Simulation summary

crystal & space group & functional & remark & result & measured \\
\hline
Na5W14O44 & P-1 & r²SCAN & the magnetic order is undecided & magnetic moment per atom 0.02 μB per atom & - \\
LiHfOsBi & No. 216 & GGA-PBE & - & volumetric mass density 13.61 g cm⁻³; formation energy ΔEcp relative to the most competing phases 359 meV per atom; cohesive energy of the solid 4.90 eV/atom; N(EF) 0.13 per eV per atom & - \\
CsCoF4 & No. 127 & r2SCAN+U & - & volume per atom 16.2 Å³/atom & CsCoF4 (I-4c2): volume 16.57 Å³/atom (diffraction) \\
DyPtAuIn & P42/mmc & GGA-PBE & - & volumetric mass density 13.52 g cm⁻³; N(EF) 0.47 per eV per atom & - \\
Ca3GeN & No. 221 & r²SCAN & - & energy of the lowest non-ferromagnetic order relative to the ferromagnetic state 4 meV per magnetic atom & - \\
Sr2HgS3 & No. 5 & r²SCAN & - & volumetric mass density 4.79 g cm⁻³; formation energy ΔEcp relative to the most competing phases 27 meV per atom; cohesive energy of the solid 3.86 eV/atom & - \\
Zn2Mn3O8 & No. 166 & r²SCAN & - & formation energy per atom -1.84 eV/atom & - \\
Gd2NiSi2 & No. 38 & r²SCAN & - & volume per atom 20.1 Å³/atom & - \\
Ra2GdWO6 & No. 194 & r2SCAN+U & the magnetic order is undecided & largest atomic magnetic moment 6.79 μ_B; magnetisation μ0M 0.00 T; energy of the lowest non-ferromagnetic order relative to the ferromagnetic state 0.0 meV per magnetic atom & - \\
SrSeF6 & Fm-3m & HSE & - & calculated energy gap 5.94 eV & - \\
Eu8Bi4H2O & No. 139 & r2SCAN+rVV10 & - & largest atomic magnetic moment 6.84 μ_B; magnetisation μ0M 1.60 T; magnitude of the spin polarisation P at the Fermi energy 100 %; energy of the lowest non-ferromagnetic order relative to the ferromagnetic state 4 meV per magnetic atom & - \\
antifluorite sodium selenide & - & GGA-PBE & - & compression modulus 24 GPa & - \\
Ac2SbI3 & No. 7 & HSE & - & calculated energy gap 1.48 eV & - \\
copper(II) chloride (CuCl2) & No. 122 & r2SCAN+rVV10 & - & calculated direct gap Eg^dir 0.84 eV & - \\
Ti2ClF5 & Cm & r2SCAN+U & - & magnetic moment per atom 0.00 μB per atom & - \\
Ti3Ga4 & I4/mmm & r²SCAN & - & volume per atom 16.0 Å³/atom & - \\
Li2V5O7 & No. 2 & r²SCAN & - & largest atomic magnetic moment 1.88 μ_B; magnetisation μ0M 0.00 T; energy of the lowest non-ferromagnetic order relative to the ferromagnetic state -271 meV per magnetic atom & - \\
Li3V3O8 & No. 166 & r2SCAN+U & - & volumetric mass density 3.65 g cm⁻³; formation energy ΔEcp relative to the most competing phases 110 meV per atom; N(EF) 0.25 per eV per atom & - \\
Li2Pt & No. 191 & the RPA on formation and cohesion (on PBEsol's orbitals) & - & energy of formation from the elements within the RPA -0.51 eV/atom & - \\
In4SnTeBr4 & Immm & HSEsol & - & calculated energy gap 0.86 eV & - \\
Sr2VN3 & C2/c & r²SCAN & - & calculated direct gap Eg^dir 1.88 eV & - \\
PtCuAl3 & No. 156 & r2SCAN+rVV10 & - & formation energy per atom -0.64 eV/atom & - \\
Cs2CuF4 & No. 64 & r2SCAN+rVV10 & - & largest atomic magnetic moment 0.76 μ_B; magnetisation μ0M 0.09 T; energy of the lowest non-ferromagnetic order relative to the ferromagnetic state 0.0 meV per magnetic atom & - \\
beryllium metaphosphate (BeP2O6) & No. 15 & r2SCAN+rVV10 & - & formation energy per atom -2.50 eV/atom & - \\